Calculations on LiFeGe2O6 (C2/c) with r2SCAN+U yield an AFM ordering temperature (T_N) of 17 K, a magnetic transition temperature from mean-field theory (MFT) of 31 K, a Θ_CW of -51 K, a magnon bandwidth W of 4.1 meV, a spin-wave velocity along the fastest direction of 2.0 km/s and a lowest magnon velocity of 0.45 km/s. Measurements on LiFeGe2O6 (P21/c) find a Néel temperature of 20.2 K.